Computed values

orthorhombic VGe3S8 [Immm] was studied in DFT (PBEsol) (remark: not the ground state; doubtful), where its V/N equals 19 Å3/atom.
rhombohedral zirconium nitride Zr3N2 [R-3m] (at 1.5 GPa) was studied in r2SCAN meta-GGA (remark: doubtful: the average over energy may be far from the value at the Fermi level itself, and can even change the other way), where its N(E) within ~0.2 eV of EF equals 0.425 states/eV per atom.
L10 FeCo [P4/mmm] was studied in r2SCAN meta-GGA, where its N(E) within ~0.4 eV of EF equals 0.987 states/eV per atom, its spin polarization P close to the Fermi level equals -21.12 %, its largest normal-mode wavenumber at the simulation cell's Brillouin-zone center equals 288.7 cm⁻¹ and its largest atomic spin magnetic moment equals 3.028 Bohr magnetons. When FeCo (Pm-3m) is measured, the ordered moment is 2.8 μB (for Fe, ordered alloy, approximate, neutron diffraction and magnetization).
cubic intermetallic MoIr3 [Pm-3m] was studied in r2SCAN meta-GGA, where its N(E) within ~0.4 eV of EF equals 0.782 states/eV per atom, its G_VRH equals 225.3 GPa, its E_Hill equals 559.8 GPa, its elastic tensor component C11 equals 602.0 GPa, its elastic tensor component C12 equals 241.8 GPa and its elastic tensor component C44 equals 261.8 GPa.
tetragonal lithium gallium bromide Li4GaBr5 [I4/m] was studied in r2SCAN meta-GGA, where its V/N equals 23 Å3/atom.
CdHg3STe3 [R3m] was studied in DFT-LDA, where its lowest ω_opt(Γ) (< 0 if imaginary) equals 16.84 cm⁻¹.
L12 Co3Pt was studied in PET-OMat-S (machine-learned potential), where its aggregate compressional wave velocity VP equals 4.457 km s⁻¹, its transverse wave speed cT in a polycrystalline solid equals 2.814 km s⁻¹ and its Debye characteristic temperature from elastic data equals 400.8 K.
Within r2SCAN meta-GGA, cubic Rb6OTe2 [Fm-3m] is found to have a hole effective mass (harmonic mean over directions) of 0.728 m_0.
Within DFT (PBEsol), cubic intermetallic TiMnCoSn [F-43m] (+3% biaxial strain in the (001) plane) is found to have a N(E) within ~0.2 eV of EF of 0.360 states/eV per atom, a ⟨vF⟩ of 1.538 10⁵ m/s, an energy relative to the unstrained structure of 26.20 meV/atom and a direction-averaged in-plane stress σip (positive for tension) of 9.928 GPa.
Cs2TiF4Cl2 [C2/m] was studied in DFT (PBEsol), where its lowest ω_opt(Γ) (< 0 if imaginary) equals 44.70 cm⁻¹, its ε∞ (isotropic average) equals 2.390 and its static refractive index n(0) averaged over directions equals 1.546.
Within DFT (PBEsol), tetragonal Sr3BaSb2O [I4mm] (remark: doubtful) is found to have an ε∞ (isotropic average) of 9.072 and a static refractive index n(0) averaged over directions of 3.012.
Within DFT (PBEsol), YIn2ScO6 [P1] is found to have a formation energy per atom of -2.6 eV/atom.
Within DFT-LDA, monoclinic intermetallic Mg4NiRh [P2/m] is found to have a calculated bandgap energy of 0.0 eV.
Within r2SCAN+D3(BJ), W2ReS5Te [Cm] is found to have a mean nearest-neighbour (NN) distance of tungsten for a coordination number of 6 of 2.439 Å.
rhombohedral nickel tin lead oxide Ni2SnPbO6 [R3] was studied in r2SCAN+rVV10, where its formation energy per atom equals -1.3 eV/atom.
Within DFT (PBEsol), trigonal yttrium scandium indium nitride YSc2In3N6 [P-3m1] is found to have an incompressibility of 187 GPa.
cubic intermetallic In3Au4Sn [Im-3m] was studied in revTPSS (remark: doubtful: it includes the strain energy of another functional's geometry), where its formation energy per atom equals -0.1 eV/atom.
Within r2SCAN meta-GGA, trigonal sodium indium titanium fluoride NaInTiF6 [P312] is found to have a V/N of 17 Å3/atom.
orthorhombic CoGe2 (cobalt digermanide) [Pnnm] (on the lattice of IrGe2) was studied in r2SCAN+rVV10, where its magnetic moment equals 0.3 μB/atom.
Within DFT-LDA, Zr2VC2N [I4/mmm] (on the lattice of Zr2TaC2N) is found to have a N(E) within ~0.2 eV of EF of 0.629 states/eV per atom, a spin polarization P close to the Fermi level of 13.41 % and a largest atomic spin magnetic moment of 0.173 Bohr magnetons.
Within MS2, orthorhombic intermetallic BaZn [Cmcm] is found to have a V/N of 34 Å3/atom.
Within DFT (PBEsol), orthorhombic tantalum tungsten germanide Ta2WGe6 [C222] is found to have a bulk resistivity at room temperature of 41 μΩ-cm.
rhombohedral Mn (elemental manganese) [R-3m] (-1% biaxial strain in the (0001) plane) was studied in r2SCAN meta-GGA, where its V/N equals 10 Å3/atom. Measurements on unstrained Mn (I-43m) find a volume of 12.20 Å³/atom (diffraction).
Within optPBE-vdW, Sn2Zn2Se3Te [Cm] is found to have a hole effective mass (harmonic mean over directions) of 0.685 m_0.